DFT results

Calculations on a (211) slab of lanthanum palladium oxide (La2Pd2O7) in Fd-3m, #227 with r2SCAN+rVV10 yield a surface energy of 1.6 J/m².

With r2SCAN, of the electrons alone, at long wavelengths, we obtain for Sr2La2O5 in Cmcm a birefringence of 0.073 and a refractive index of 1.965.

Calculations on gadolinium copper sulfide (GdCuS2) in P2_1/c, #14 with r2SCAN+rVV10 yield a volume of 19 Å³ per atom. In experiments on it, the volume is 18.79 Å³/atom (diffraction).

Calculations on wurtzite silicon carbide with DD-RSH-CAM yield a calculated band gap by DD-RSH-CAM of 3.43 eV. In experiments on it, the band gap is 3.2 eV (2H).